Computed values

formula  symmetry  system  experiment  method  remark  result
Al4PAsSb2  Amm2  -  -  r²SCAN  -  lattice parameter along the a axis 4.150 Å; cell parameter along the b axis 8.300 Å; c lattice constant 11.77 Å
FePt2Ni  P4/mmm  Co_Fe center, 12.5% Co doping  -  GGA-PBEsol  -  lattice parameter along the a axis 3.811 Å; c lattice constant 3.624 Å; ⟨d⟩ from the doped site to its 12 NNs 2.648 Å; ΔV_atom/V_atom -0.321 %
LaScAl4  F-43m  Zr_La center, 25% Zr doping  -  r²SCAN  -  lattice parameter along the a axis 7.789 Å; ⟨d⟩ from the doped site to its 16 NNs 3.194 Å; ΔV_atom/V_atom -3.260 %
Mo2IrCo  P4/mmm  Ni_Co center, substituted fraction x = 1/8  -  r²SCAN  -  lattice parameter along the a axis 2.699 Å; c lattice constant 7.561 Å; ⟨d⟩ from the doped site to its 12 NNs 2.657 Å; ΔV_atom/V_atom 0.128 %
TiNb3Mo4  Pmmm  Hf_Nb center (site 1 of 2), 16.7% Hf doping  -  r²SCAN  -  lattice parameter along the a axis 3.219 Å; cell parameter along the b axis 4.551 Å; c lattice constant 9.054 Å; ⟨d⟩ from the doped site to its 8 NNs 2.808 Å; ΔV_atom/V_atom 0.788 %
In4Al3P5Sb2  Cm  Ga substituting for Al (site 3 of 3), 11.1% Ga  -  HSE  -  lattice parameter along the a axis 18.14 Å; cell parameter along the b axis 4.167 Å; c lattice constant 10.23 Å; ⟨d⟩ from the doped site to its 4 NNs 2.505 Å; ΔV_atom/V_atom -0.069 %
GaBPSb  P3m1  Si_P center, substituted fraction x = 1/9  -  r²SCAN  -  lattice parameter along the a axis 3.754 Å; c lattice constant 6.313 Å; mean dopant–nearest-neighbour distance 2.010 Å; ΔV_atom/V_atom 0.271 %
CdHgTe2  -  Zn_Hg center in a sheet, substituted fraction x = 1/8  -  r²SCAN  -  lattice parameter along the a axis 6.418 Å; thickness between the outermost atoms 3.839 Å; ⟨d⟩ from the doped site to its 2 NNs 2.461 Å; ΔA_atom/A_atom -0.218 %
Rb2KRhCl6  P-3m1  -  -  r²SCAN  -  lattice parameter along the a axis 7.090 Å; c lattice constant 7.578 Å
ε-titanium monoxide  -  Ce_Ti center (6-fold site), 5.56% Ce doping  -  r²SCAN  -  lattice parameter along the a axis 5.036 Å; c lattice constant 2.921 Å; ⟨d⟩ from the doped site to its 6 NNs 2.284 Å; ΔV_atom/V_atom 4.236 %
Mg2PtGaO6  R3  Cd substituting for Ga, 1 in 4  -  r²SCAN  -  lattice parameter along the a axis 5.139 Å; c lattice constant 13.70 Å; ⟨d⟩ from the doped site to its 6 NNs 2.184 Å; ΔV_atom/V_atom 2.427 %
Ta2WMoS8  P3m1  As_S center (site 6 of 8), substituted fraction x = 1/32  -  r2SCAN+D3(BJ)  -  lattice parameter along the a axis 3.254 Å; c lattice constant 24.54 Å; ⟨d⟩ from the doped site to its 3 NNs 2.542 Å; ΔV_atom/V_atom 0.338 %
AuCuF6  C2  -  -  r²SCAN  -  lattice parameter along the a axis 4.890 Å; cell parameter along the b axis 8.467 Å; c lattice constant 4.763 Å; theoretical density 6.307 g cm⁻³; mean distance to the closest neighbouring atom 1.967 Å; mean Au–neighbor distance (6 nearest neighbors) 2.016 Å
Cu2PdGeSe4  I-42m  Cl substituting for Se, 1 in 16  -  r²SCAN  -  lattice parameter along the a axis 5.775 Å; c lattice constant 10.46 Å; ⟨d⟩ from the doped site to its 4 NNs 2.793 Å; ΔV_atom/V_atom 0.466 %
MgHf2C  P63/mmc  Ag substituting for Mg, 1 in 8  -  r²SCAN  -  lattice parameter along the a axis 3.271 Å; c lattice constant 15.56 Å; ⟨d⟩ from the doped site to its 12 NNs 3.247 Å; ΔV_atom/V_atom -1.079 %
Ga6N5As  Cm  -  -  r²SCAN  -  lattice parameter along the a axis 17.36 Å; cell parameter along the b axis 3.302 Å; c lattice constant 5.410 Å
Sn2Ge6Se3Te5  Pm  Ga_Ge center (site 3 of 6), 8.33% Ga doping  -  r²SCAN  -  lattice parameter along the a axis 4.441 Å; cell parameter along the b axis 4.152 Å; c lattice constant 24.25 Å; ⟨d⟩ from the doped site to its 6 NNs 3.034 Å; ΔV_atom/V_atom -0.896 %
InGa3Al2P6  C222  -  -  r²SCAN  -  lattice parameter along the a axis 5.548 Å; cell parameter along the b axis 16.57 Å; c lattice constant 5.533 Å
NaSr3RuO6  R-3c  Rh_Ru center, substituted fraction x = 1/4  -  r²SCAN  not the ground state; doubtful  lattice parameter along the a axis 9.626 Å; c lattice constant 11.50 Å; ⟨d⟩ from the doped site to its 6 NNs 1.982 Å; ΔV_atom/V_atom -0.190 %
MgBi2O6  P42/mnm  Pb substituting for Bi, 12.5% Pb  -  r²SCAN  -  lattice parameter along the a axis 4.856 Å; c lattice constant 9.777 Å; ⟨d⟩ from the doped site to its 6 NNs 2.160 Å; ΔV_atom/V_atom 0.703 %
TmZnSn2  P4/nmm  -  -  GGA-PBEsol  -  lattice parameter along the a axis 4.358 Å; c lattice constant 9.386 Å; theoretical density 8.789 g cm⁻³; mean distance to the closest neighbouring atom 2.955 Å; shortest interatomic distance d_min 2.810 Å
NiAu3  C2/m  Pd substituting for Ni, 1 in 8  -  GGA-PBEsol  -  lattice parameter along the a axis 5.629 Å; cell parameter along the b axis 5.629 Å; c lattice constant 8.325 Å; ⟨d⟩ from the doped site to its 12 NNs 2.832 Å; ΔV_atom/V_atom 0.775 %
BaZn3Al4  P4/mmm  -  -  r²SCAN  -  lattice parameter along the a axis 4.369 Å; c lattice constant 8.471 Å
WPO5  C2/c  -  -  r²SCAN  -  lattice parameter along the a axis 7.112 Å; cell parameter along the b axis 7.858 Å; c lattice constant 7.272 Å
BaIrRhCu  R3m  -  -  r²SCAN  -  lattice parameter along the a axis 4.366 Å; c lattice constant 16.51 Å
triclinic bismuth niobate  -  Lu_Bi center (6-fold site), substituted fraction x = 1/4  -  HSE  -  lattice parameter along the a axis 5.440 Å; cell parameter along the b axis 7.614 Å; c lattice constant 7.841 Å; ⟨d⟩ from the doped site to its 6 NNs 2.285 Å; ΔV_atom/V_atom -3.546 %
ZrPdSi  Pnma  -  a = 6.59, b = 3.89, c = 7.57 Å (quoted from experiment, on the paper's own axes)  r²SCAN  -  lattice parameter along the a axis 6.643 Å; cell parameter along the b axis 3.893 Å; c lattice constant 7.615 Å
Mg2ScCu  P4mm  -  -  r²SCAN  -  lattice parameter along the a axis 3.156 Å; c lattice constant 7.849 Å
TaIrCoAl  P4mm  Ti_Ta center, substituted fraction x = 1/8  -  r²SCAN  -  lattice parameter along the a axis 2.855 Å; c lattice constant 6.674 Å; ⟨d⟩ from the doped site to its 12 NNs 2.757 Å; ΔV_atom/V_atom -0.305 %
CdSnWO6  P42nm  -  -  r²SCAN  -  lattice parameter along the a axis 4.840 Å; c lattice constant 9.520 Å
chalcopyrite magnesium silicon phosphide  I-42d  Ru_Si center, substituted fraction x = 1/10  -  HSE  -  lattice parameter along the a axis 5.698 Å; c lattice constant 10.24 Å; ⟨d⟩ from the doped site to its 4 NNs 2.250 Å; ΔV_atom/V_atom 0.306 %
Sc5CN4  I4/m  -  -  r²SCAN  -  lattice parameter along the a axis 7.189 Å; c lattice constant 4.508 Å; theoretical density 4.174 g cm⁻³; mean distance to the closest neighbouring atom 2.232 Å; shortest interatomic distance d_min 2.227 Å